DFT results

r2SCAN+D4 predicts that C (space group R-3m) has a volume per atom of 9 Å³/atom. In the lab, C (Fd-3m) shows a volume of 5.67 Å³/atom (323 K, diffraction).
r²SCAN predicts that C18GeRh17V36 (space group P-6m2) has a volume per atom of 11 Å³/atom.
r²SCAN predicts that GeO56Y16Zr15 (space group R-3m) has a volume per atom of 13 Å³/atom.
r²SCAN predicts that Ga6O14Sr5 (space group Cmc21) has a volume per atom of 15 Å³/atom.